antifluorite Mg₂Ge
functional: DFT (PBE)
B_0: 50 GPa
expt.: bulk modulus = 54.6 GPa (single crystal, from measured single-crystal elastic constants)

SnGe₇Si₄ (P3m1, no. 156)
functional: DFT-LDA
B_0: 73 GPa